Calculated properties

tetragonal lithium aluminum iodide [P-4m2] / PET-OMat-S+D3(BJ) (machine-learned potential) (remark: doubtful: the cell is unstable against strain in DFT) / elastic stiffness constant C11 21.13 GPa / elastic stiffness constant C12 34.29 GPa / elastic stiffness constant C13 22.85 GPa / elastic stiffness constant C33 20.89 GPa / elastic stiffness constant C44 4.86 GPa
rhombohedral magnesium silicon arsenide [R-3m] / GGA-PBEsol / cell volume per atom 18.7 Å^3/atom
hexagonal WZrSi2 [P-6m2] / GGA-PBE / bulk modulus B 147 GPa
tetragonal Cd2Rb5As3 [I4/mmm] / PET-OMat-S (machine-learned potential) / cell volume per atom 34.8 Å^3/atom
cubic rubidium hexafluoronickelate(IV) [Fm-3m], constrained to the Cs2NiF6 lattice / GGA-PBEsol / calculated bandgap energy 1.82 eV
rhombohedral GaInSSe [R3m], -1.5% axial strain in the [11-20] direction / PBE+D3(BJ) / direction-averaged hole mass m_h (harmonic mean) 0.262 mₑ / strain-induced change in total energy 1.402 meV atom⁻¹ / stress along the uniaxial loading direction (positive for tension) -1.148 GPa
monoclinic iron arsenide sulfide [P21/c], biaxial ε_∥ = -0.75%, (001) plane / GGA-PBEsol / strain-induced change in total energy 2.079 meV atom⁻¹ / average in-plane normal stress (+ tensile, − compressive) -3.250 GPa
rhombohedral Al2In2As3Sb [R3m] / SevenNet-0 (machine-learned potential) / elastic stiffness constant C44 18.57 GPa / Hill-averaged Poisson ratio 0.327 / Vickers hardness predicted by an empirical model 3.016 GPa / polycrystalline longitudinal sound velocity 4.069 km/s / polycrystalline transverse sound velocity 2.065 km/s / Debye temperature derived from elastic moduli 227.1 K
tetragonal PbBaCs2Cl6 [P4/mmm] / GLLB-SC / direction-averaged hole mass m_h (harmonic mean) 0.441 mₑ
marcasite FeTe2 [Pnnm] / GGA-PBEsol / cell volume per atom 20.4 Å^3/atom; vs expt.: volume = 21.44 Å³/atom (diffraction)
tetragonal CsGeBrI2 [P4/mmm], constrained to the CsGeClI2 lattice / r²SCAN / elastic stiffness constant C33 77.26 GPa / elastic stiffness constant C44 12.83 GPa / Hill-averaged Poisson ratio 0.263 / polycrystalline longitudinal sound velocity 3.150 km/s / polycrystalline transverse sound velocity 1.787 km/s / Debye temperature derived from elastic moduli 176.1 K
orthorhombic GaInSeTe [Ima2], biaxial ε_∥ = +2%, (001) plane / GGA-PBEsol / a-axis length 6.581 angstrom / lattice constant b 8.299 angstrom / lattice parameter c 7.996 angstrom / theoretical density 5.949 g/cm^3 / average nearest-neighbor distance ⟨d_NN⟩ 2.714 angstrom / shortest Ga–neighbor distance in the first coordination shell 2.453 angstrom
hexagonal AlInCO [P63mc] / GW (G0W0 from PBE) / calculated bandgap energy 1.07 eV
tetragonal Co6NbTa [P4/mmm], -2% axial strain in the [100] direction / MACE-MPA-0 (machine-learned potential) / strain-induced change in total energy 3.165 meV atom⁻¹ / stress along the uniaxial loading direction (positive for tension) -4.015 GPa
orthorhombic Al2GaInP3As [Amm2], ordered, space group Amm2, 50% unlike pairs / HSE06@PBE / calculated bandgap energy 1.77 eV
MnTiO3 [R3c], -1.5% biaxial strain in the (0001) plane / MACE-MPA-0 (machine-learned potential) / strain-induced change in total energy 5.290 meV atom⁻¹ / average in-plane normal stress (+ tensile, − compressive) -4.973 GPa